Simulation summary

| crystal | symmetry | measured | theory | theoretical electronic band gap [eV] |
|---|---|---|---|---|
| orthorhombic Pb₂SeTe | Pmn2₁ | PbSe0.5Te0.5 (alloy, Fm-3m): band gap = 0.3 eV (300 K, optical gap) | HSE06 hybrid DFT | 0.97 |